Simulation summary

LaPt2SbAs in #129 by r2SCAN+SOC => formation energy per atom -1.01 eV atom⁻¹
Ta2WS2Se4 in P3m1 by HSE06+D3(BJ) => calculated band gap 0.00 eV
LuWO4 in Cmmm by LDA => DOS within ~0.2 eV of EF 0.471 states/eV per atom
C3HClTe3 in #14 by rVV10 => orientationally averaged effective hole mass (harmonic average) 1.155 m0, shear modulus (VRH average) 6.19 GPa, VRH-averaged elastic modulus E 16.49 GPa, Poisson's ratio νH in the Hill approximation 0.332
NaHSe in #9 by PET-OMAD-S (machine-learned potential) => formation energy per atom -0.57 eV atom⁻¹; vs measured: NaHSe (II, R-3m): formation enthalpy -27.8 kcal/mol
BeCN2 in #122 by r2SCAN => a 7.721 Å, c-axis length 5.063 Å, crystal density 2.158 g/cm³, average nearest-neighbour interatomic distance 1.347 Å
MnFe2Co4Pt2 in #156, +2% biaxial strain in the (0001) plane, other dimensions held by HSE06 (remark: doubtful: the cells may be in different spin or electronic states, so their differences needn't come from the stated change) => magnetic moment 2.12 Bohr magnetons per atom
Fe7Co in #225 by SevenNet-l3i5 (machine-learned potential) => formation energy per atom -0.04 eV atom⁻¹
Na4SnPb3Br12 in #87 by MACE-MPA-0+D3(BJ) (machine-learned potential) (remark: without LO-TO splitting) => highest-frequency Γ mode without LO–TO splitting 187 1/cm
NbSn2 in #70, -0.8% biaxial strain in the (001) plane by PBEsol => average volume per atom 21.7 A^3/atom; vs measured: unstrained NbSn2 (Fddd): volume 22.12 Å³/atom (diffraction)
BiSeI in P21/m by r2SCAN+D3(BJ) => orientationally averaged effective hole mass (harmonic average) 2.650 m0
Rb3TcH6 in #225 by PET-OMat-S (machine-learned potential) => lowest optical phonon frequency at Γ (imaginary shown as negative) -86.62 1/cm
Hf4ZnIn3 in I4/mmm by r2SCAN => DOS within ~0.2 eV of EF 0.615 states/eV per atom
YCuF6 in #148 by r2SCAN => elastic modulus C44 45.43 GPa, highest spin magnetic moment among all atomic sites 1.194 μ_B, polycrystalline longitudinal sound velocity 3.768 km/s, S-wave velocity of the polycrystalline material 2.457 km/s, θD^el 336.6 K
TaRuCu4 in #216 by PBEsol => calculated band gap 0.00 eV
Ta3CrAl2C2 in P3m1 by PBEsol => a 3.027 Å, c-axis length 13.45 Å, crystal density 10.46 g/cm³, average nearest-neighbour interatomic distance 2.260 Å
MgTiN2 in #122 by LDA => average volume per atom 12.1 A^3/atom
orthorhombic LaInO3, +2.4% biaxial strain in the (001) plane by r2SCAN => orientationally averaged effective hole mass (harmonic average) 1.182 m0, strain-induced change in total energy 10.62 meV atom⁻¹, mean in-plane stress σ∥ (positive = tensile) 5.117 GPa
Co5Si in #65 by MACE-MPA-0 (machine-learned potential) => shear modulus (VRH average) 92.75 GPa, VRH-averaged elastic modulus E 242.6 GPa, Poisson's ratio νH in the Hill approximation 0.308, polycrystalline longitudinal sound velocity 6.335 km/s, S-wave velocity of the polycrystalline material 3.337 km/s, θD^el 503.7 K
ordered PtGe0.5Si0.5 in #26 by MACE-MPA-0 (machine-learned potential) => formation energy per atom -0.57 eV atom⁻¹
Ti2V2CN3 in #65, +3.6% uniaxial strain along [001], other dimensions held by GFN1-xTB (tight binding) => strain-induced change in total energy 12.51 meV atom⁻¹, uniaxial normal stress (compression negative) 12.35 GPa
anatase (TiO2), -0.5% uniaxial strain along [100] by rigid-ion Morse (force field) => strain-induced change in total energy 0.218 meV atom⁻¹, uniaxial normal stress (compression negative) -1.224 GPa
K2ZrCl4Br2 in #87 by LDA => formation energy per atom -2.09 eV atom⁻¹
VSn2TaTe7Se in Pm, at 4 GPa by r2SCAN-L => DOS within ~0.4 eV of EF 0.499 states/eV per atom
TaTiV5Pd in #71 by PET-OMat-S (machine-learned potential) => formation energy per atom -0.02 eV atom⁻¹
IrSn4 in #68 by TM => DOS within ~0.2 eV of EF 0.383 states/eV per atom
CsRbCd2SbP in #164, on the lattice of CsRbZn2SbP by PBEsol => elastic modulus C33 46.32 GPa, elastic modulus C44 13.57 GPa, Poisson's ratio νH in the Hill approximation 0.339, polycrystalline longitudinal sound velocity 3.317 km/s, S-wave velocity of the polycrystalline material 1.638 km/s, θD^el 175.1 K
zinc-blende HgSe in #216, +3% shear strain between [001] and [110] by PET-OMat-S (machine-learned potential) => strain-induced change in total energy 1.822 meV atom⁻¹, shear stress 0.646 GPa
EuGe2-type BaSi2, -1.5% biaxial strain in the (11-20) plane by PET-OMat-S (machine-learned potential) => strain-induced change in total energy 3.214 meV atom⁻¹, mean in-plane stress σ∥ (positive = tensile) -1.284 GPa
V4CrMn in #123, +2.4% biaxial strain in the (100) plane by r2SCAN => c-axis length 9.060 Å, crystal density 6.747 g/cm³, average nearest-neighbour interatomic distance 2.510 Å, shortest Cr nearest-neighbour distance 2.517 Å, largest Cr–ligand distance in the first coordination shell 2.517 Å, lattice strain Δd/d0 of the (100) planes -1.488 %
InGaS3 in #36 by rev-vdW-DF2 => electron band mass 0.19 m0
InAl3AsPSb2 in #24, on the lattice of InGa3AsPSb2 by HSE12s => calculated band gap 1.64 eV